hybrid DFT (HSE06) predicts that Mg5Pt20Zn13Sn2 [I4] (close pair) has a density of states within about 0.4 eV of the Fermi energy of 0.184 states/eV per atom.

hybrid DFT (HSE06) gives Cu5 Ga6 Sc1 Si1 [P1] (well-separated dopants) a density of states within about 0.4 eV of the Fermi energy of 0.213 states/eV per atom.

DFT (PBEsol) gives Ir substituting for Al in PdAl [P213] (1 in 16) a density of states within about 0.4 eV of the Fermi energy of 0.375 states/eV per atom.

BEEF-vdW gives Ba3SrPt2O9 [P-3m1] a density of states within about 0.4 eV of the Fermi energy of 0.655 states/eV per atom.

DFT (PBEsol) predicts that O8 Ta1 Ti1 Zr2 [C222] has a density of states within about 0.4 eV of the Fermi energy of 0.415 states/eV per atom, a spin polarization around the Fermi energy of 43.80 % and a maximum site-projected spin moment of 0.460 μ_B.

DFT (r2SCAN) predicts that silicon on the bismuth site (SiBi) in Ba1 Bi3 [Pm3̄m] (substitution level 1/24) (remark: doubtful) has a density of states within about 0.4 eV of the Fermi energy of 0.537 states/eV per atom.

DFT (PBEsol) gives a neutral tantalum monovacancy (VTa) (site 1 of 3) in Mo6 Ta5 W1 [Immm] (calculated in a cell of 24 atoms) a density of states within about 0.4 eV of the Fermi energy of 0.723 states/eV per atom.

optB88-vdW predicts that Pt1 Te2 [C2/m] has a density of states within about 0.4 eV of the Fermi energy of 0.316 states/eV per atom.

hybrid DFT (HSE06) predicts that Al1 Ir4 La2 Sn3 [P4̄m2] has a density of states within about 0.4 eV of the Fermi energy of 0.500 states/eV per atom.

r2SCAN-L predicts that Ag1 Al5 [P4/mmm] has a density of states within about 0.4 eV of the Fermi energy of 0.366 states/eV per atom.

MN15-L predicts that a neutral niobium monovacancy (VNb) (site 1 of 2) in C4 Nb2 Si1 Ti1 [P3m1] (calculated in a cell of 32 atoms) has a density of states within about 0.4 eV of the Fermi energy of 0.305 states/eV per atom.

r2SCAN+SOC gives AlB2-type MgB2 [P6/mmm] a density of states within about 0.4 eV of the Fermi energy of 0.212 states/eV per atom.

DFT (LDA) predicts that W5GeSi9 [I4mm] has a density of states within about 0.4 eV of the Fermi energy of 0.141 states/eV per atom.

HISS predicts that La8 N1 P3 Te4 [R3̄m] has a density of states within about 0.4 eV of the Fermi energy of 0.313 states/eV per atom.

DFT (LDA) predicts that Co1 Cu2 O2 S2 Sr2 [I4/mmm] has a density of states within about 0.4 eV of the Fermi energy of 0.415 states/eV per atom, a spin polarization around the Fermi energy of -67.79 % and a maximum site-projected spin moment of 1.624 μ_B. Experimentally, it has an ordered moment of 3.81 μB (for Co, powder neutron diffraction).

optB88-vdW predicts that Hf2 Ni1 P1 [P2₁/m] has a density of states within about 0.4 eV of the Fermi energy of 0.660 states/eV per atom.

DFT (r2SCAN) predicts that Ca2Co3O8 [C2/m] has a density of states within about 0.4 eV of the Fermi energy of 0.277 states/eV per atom, a spin polarization around the Fermi energy of -96.52 % and a maximum site-projected spin moment of 0.738 μ_B.

DFT (r2SCAN) gives a neutral silver monovacancy (VAg) in Ag1 Al1 [Pmmn] (calculated in a cell of 32 atoms) a density of states within about 0.4 eV of the Fermi energy of 0.251 states/eV per atom.

DFT (PBEsol) gives a neutral phosphorus monovacancy (VP) in B6 N5 P1 [Pmm2] (calculated in a cell of 48 atoms) a density of states within about 0.4 eV of the Fermi energy of 0.062 states/eV per atom.

r2SCAN+SOC gives Ba1 Ge3 Pt1 [I4mm] a density of states within about 0.4 eV of the Fermi energy of 0.324 states/eV per atom.

DFT (r2SCAN) gives Co4 Cu1 Hf8 Rh3 [I4/mmm] (remark: doubtful: the cells may be in different spin or electronic states, so their differences needn't come from the stated change) a density of states within about 0.4 eV of the Fermi energy of 0.615 states/eV per atom.

r2SCAN+SOC gives tantalum on the titanium site (TaTi) in C5 Mo2 Si2 Ti1 [R3m] (substitution level 1/4) a density of states within about 0.4 eV of the Fermi energy of 0.354 states/eV per atom.

MS2 predicts that a neutral Rh-on-Ni antisite in RhPtNi2Ge2 [P4mm] (24-atom cell) has a density of states within about 0.4 eV of the Fermi energy of 0.525 states/eV per atom.

DFT (r2SCAN) predicts that a neutral yttrium monovacancy (VY) (next to 1 Pt and 5 S) in Pt1 S4 Y5 [I4/mmm] (calculated in a cell of 30 atoms) has a density of states within about 0.4 eV of the Fermi energy of 0.458 states/eV per atom.

r2SCAN+SOC gives Ag3 Ba2 Mg1 Sn4 [C222] a density of states within about 0.4 eV of the Fermi energy of 0.400 states/eV per atom.

TPSS gives a neutral silver monovacancy (VAg) (6-fold site) in Ag5 O6 Pb2 [P3̄1m] (calculated in a cell of 26 atoms) a density of states within about 0.4 eV of the Fermi energy of 0.077 states/eV per atom.

BEEF-vdW gives Zr3NbTe8 [R-3m] a density of states within about 0.4 eV of the Fermi energy of 0.479 states/eV per atom.

DFT (r2SCAN) gives Pt10ZnHgAl4 [Immm] a density of states within about 0.4 eV of the Fermi energy of 0.205 states/eV per atom and a mixing energy relative to Pt₅ZnAl₂ and Pt₅HgAl₂ in the Cmmm structure of 8.515 meV/atom.

optB88-vdW predicts that N9 Ta17 V1 [Cm] has a density of states within about 0.4 eV of the Fermi energy of 0.405 states/eV per atom.

rVV10 gives indium on the tin site (InSn) in S2 Se2 Sn1 W1 [P6̄m2] (substitution level 1/4) (remark: doubtful: it relaxed to a cell whose proportions differ from the given one's by over 8%) a density of states within about 0.4 eV of the Fermi energy of 0.387 states/eV per atom.

optB88-vdW predicts that Ta2Ni3Zn [P63/mmc] has a density of states within about 0.4 eV of the Fermi energy of 1.079 states/eV per atom.

HISS predicts that a neutral aluminum monovacancy (VAl) (next to 8 Al and 4 Ta) in Al4 Ta1 Ti1 [I4̄m2] (calculated in a cell of 24 atoms) has a density of states within about 0.4 eV of the Fermi energy of 0.339 states/eV per atom.